DFT results

Se<sub>3</sub>Te<sub>2</sub> (space group Cc), +1.2% (001) biaxial strain by MGGAC => hole conductivity effective mass (directional harmonic mean) 0.967 m_e
Cd<sub>7</sub>S<sub>5</sub>SeTe (space group R3m) by GGA-PBEsol => density of states N(E) averaged over approximately E<sub>F</sub> ± 0.4 eV 0.133 states/eV per atom
chalcopyrite magnesium germanium phosphide, 3 GPa by PET-MAD-S 1.6 (machine-learned potential) => cell volume per atom 21.3 Å^3/atom
C<sub>9</sub>H<sub>5</sub>N (space group P-1) by r²SCAN+D3(BJ) => cell volume per atom 10.8 Å^3/atom [expt.: volume = 11.57 Å³/atom (173 K, diffraction)]
S<sub>3</sub>Sb<sub>2</sub>Sc<sub>2</sub>Te<sub>3</sub> (space group P2/m) by optB88-vdW (remark: doubtful: it includes the strain energy of another functional's geometry) => E<sub>form</sub> -0.97 eV atom⁻¹
B<sub>2</sub>Pt<sub>3</sub>Yb (space group P6/mmm) by r²SCAN-L => E<sub>form</sub> -0.62 eV atom⁻¹
NiVO4 (space group Imma), -2.4% biaxial strain in the (001) plane by r²SCAN => largest local magnetic moment (spin contribution) 0.862 Bohr magnetons, E<sub>strained</sub> − E<sub>unstrained</sub> 22.02 meV per atom, mean biaxial stress (tension positive) -15.14 GPa
HfFe5 (space group F-43m) by r²SCAN => density of states N(E) averaged over approximately E<sub>F</sub> ± 0.2 eV 0.366 states/eV per atom, spin polarization P close to the Fermi level -26.74 %, G<sub>Hill</sub> 94.04 GPa, Young's modulus E in the Hill approximation 237.5 GPa, C<sub>11</sub> 275.8 GPa, C<sub>12</sub> 112.2 GPa
CoPtIr2Si4 (space group Pm) by r²SCAN => mean bond length between the Ir site and its 10 nearest neighbours 2.630 Å
IrNiZn<sub>6</sub> (space group Pmm2) by r²SCAN => θ<sub>D</sub> from elastic constants 316.2 K
O<sub>8</sub>Sr<sub>6</sub>Ta (space group Fm-3m), -3% (001) biaxial strain by revTPSS => calculated energy gap 0.00 eV
Na<sub>2</sub>O<sub>2</sub>Sr (space group P-3m1) by BLYP => cell volume per atom 16.1 Å^3/atom
ordered Ga<sub>0.25</sub>Al<sub>0.75</sub>N (space group R3m) by PET-OMat-S (machine-learned potential) => C<sub>44</sub> 103.1 GPa, VRH Poisson's ratio 0.235, Vickers hardness (empirical model) 18.03 GPa, aggregate compressional wave velocity V<sub>P</sub> 9.366 km s⁻¹, polycrystalline transverse sound velocity 5.514 km s⁻¹, θ<sub>D</sub> from elastic constants 819.9 K
Co<sub>2</sub>ScSn (space group P4/mmm), P4/mmm ordered phase, 67% dissimilar pairs by HSE => density of states N(E) averaged over approximately E<sub>F</sub> ± 0.4 eV 0.204 states/eV per atom, spin polarization P close to the Fermi level 21.70 %, largest local magnetic moment (spin contribution) 1.139 Bohr magnetons [expt.: Co2ScSn (Fm-3m): ordered moment = 0.55 μB (for Co, magnetization at 5 K)]
CdPb<sub>2</sub>S<sub>3</sub> (space group I4/mmm) by HSE => E<sub>form</sub> -0.58 eV atom⁻¹
CeAg3Sb2 (space group P-3m1) by r²SCAN => largest local magnetic moment (spin contribution) 1.021 Bohr magnetons
Cd<sub>5</sub>STe<sub>5</sub>Zn (space group Pmm2) by PET-OMat-S (machine-learned potential) => softest optical mode frequency at q = 0 (negative if unstable) 27.24 cm⁻¹
ordered AlP<sub>0.25</sub>As<sub>0.75</sub> (space group Amm2) by WC => cell volume per atom 22.3 Å^3/atom
In<sub>3</sub>Ni<sub>2</sub>Ti<sub>3</sub> (space group P-62m) by SevenNet-0 (machine-learned potential) => B<sub>0</sub> 110 GPa
Fe<sub>4</sub>Ni<sub>3</sub>Pt (space group C2), ε_[100] = +1.5%, uniaxial by PBEsol+DMFT => calculated energy gap 0.00 eV
C<sub>8</sub>H<sub>6</sub>O<sub>2</sub> (space group P2<sub>1</sub>/c) by r²SCAN+D3(BJ) => E<sub>form</sub> -0.17 eV atom⁻¹
AlCl₆Rb₂Tl (space group P4/mmm, No. 123) by r²SCAN => cell volume per atom 31.8 Å^3/atom
SnGeSeTe (space group P21/m) by HSE => calculated lowest direct band-gap energy E<sub>dir</sub> 0.737 eV
Au<sub>3</sub>C<sub>6</sub>KN<sub>6</sub>Pt (space group P312) by r²SCAN => cell volume per atom 18.3 Å^3/atom
GePt<sub>7</sub> (space group Fm-3m) by PET-OMAD-S (machine-learned potential) => B<sub>0</sub> 252 GPa
LiSb3O4Br2 (space group Amm2), +2% biaxial strain in the (100) plane, other dimensions held by DD-RSH-CAM => calculated energy gap 3.02 eV
Mo<sub>2</sub>NTi (space group P6<sub>3</sub>/mmc) by SevenNet-0 (machine-learned potential) => E<sub>form</sub> -0.40 eV atom⁻¹
inverse Heusler CoFe<sub>2</sub>Ge, -1% (110) biaxial strain by WC => magnetic moment 1.24 Bohr magnetons per atom [expt.: unstrained CoFe2Ge (F-43m): saturation moment per atom = 1.35 μB (polycrystal, 5 K, SQUID magnetometry at 5 T)]
S<sub>6</sub>Se<sub>2</sub>VW<sub>3</sub> (space group P3m1) by HSEsol => largest local magnetic moment (spin contribution) 1.101 Bohr magnetons
B3N2As (space group R32) by rVV10 => B<sub>0</sub> 57 GPa
Zr2AgAuZn4 (space group Amm2) by SOGGA => cell volume per atom 16.4 Å^3/atom
Ca<sub>2</sub>GaIr<sub>4</sub>Si<sub>3</sub> (space group P-4m2) by N12-SX => calculated energy gap 0.00 eV